Computed values

With r²SCAN, we obtain for Al3 Zn1 (P4/mmm, tetragonal) a lattice constant a of 2.819 Å, a cell length c of 7.848 Å, a ρ of 3.896 g/cm3, an average nearest-neighbour interatomic distance of 2.787 Å and a minimum distance between any two atoms of 2.777 Å.

With r²SCAN, we obtain for C1 Ga1 Nb1 Ti1 (P-6m2, hexagonal) a lattice constant a of 3.084 Å and a cell length c of 13.55 Å.

With r²SCAN, we obtain for Al substituting for Cd in CdZn2Se3 (I-4m2) (1 in 5) a lattice constant a of 4.109 Å, a cell length c of 17.51 Å, a mean dopant–neighbour distance over the 4 closest atoms of 2.435 Å and a volumetric strain based on volume per atom of 0.005 %.

Experiment gives Zr2TiAl (Fm-3m) a = 6.842 Å. Calculations on Heusler Zr2TiAl with r²SCAN yield a lattice constant a of 6.855 Å, a ρ of 5.306 g/cm3, an average nearest-neighbour interatomic distance of 2.968 Å and a minimum distance between any two atoms of 2.968 Å.

With r²SCAN, we obtain for Ge_Sn in Ag2 Hg1 S1 Sn1 Te3 (Cm, monoclinic) (1 in 4) a lattice constant a of 8.813 Å, a cell length b of 8.964 Å, a cell length c of 7.631 Å, a mean dopant–neighbour distance over the 4 closest atoms of 2.540 Å and a volumetric strain based on volume per atom of -1.356 %.

With PBEsol, we obtain for C1 Cr2 (R-3m, rhombohedral) a lattice constant a of 2.759 Å, a cell length c of 12.97 Å, a ρ of 6.758 g/cm3, an average nearest-neighbour interatomic distance of 1.936 Å and a minimum distance between any two atoms of 1.936 Å.

In the lab, Ca3 O1 Si1 (Pnma) shows a = 6.666, b = 9.426, c = 6.676 Å (diffraction, on the paper's own axes). Calculations on Ca3 O1 Si1 (Pnma, orthorhombic) with r²SCAN yield a lattice constant a of 6.653 Å, a cell length b of 9.428 Å, a cell length c of 6.672 Å, a ρ of 2.608 g/cm3, an average nearest-neighbour interatomic distance of 2.513 Å and an average bond length from Si to its 12 closest atoms of 3.337 Å.

Calculations on BaTiNiAs2 (I-4m2) with r²SCAN yield a lattice constant a of 4.020 Å, a cell length c of 13.47 Å, a ρ of 6.007 g/cm3, an average nearest-neighbour interatomic distance of 2.661 Å and a minimum distance between any two atoms of 2.466 Å.

With r2SCAN+D3(BJ), we obtain for As_O (site 1 of 2) in O4 Sn3 (P21/c, monoclinic) (1 in 16) a lattice constant a of 7.945 Å, a cell length b of 5.010 Å, a cell length c of 5.892 Å, a mean dopant–neighbour distance over the 3 closest atoms of 2.589 Å and a volumetric strain based on volume per atom of 3.157 %.

Calculations on S_P in ordered InP0.25As0.75 (Pm, monoclinic) (1 in 4) with r²SCAN yield a lattice constant a of 6.988 Å, a cell length b of 4.311 Å, a cell length c of 7.461 Å, a mean dopant–neighbour distance over the 4 closest atoms of 2.671 Å and a volumetric strain based on volume per atom of 1.205 %.

Calculations on As substituting for P in a sheet of RhPCl2 (1 in 9) with r²SCAN yield a lattice constant a of 3.498 Å, a distance between the outermost atomic planes of 4.875 Å, a mean dopant–neighbour distance over the 4 closest atoms of 2.313 Å and a per-atom area change ΔA/A0 of 0.846 %.

Calculations on C1 Cr2 Ga1 (R-3m, rhombohedral) with PBEsol yield a lattice constant a of 2.837 Å and a cell length c of 18.86 Å.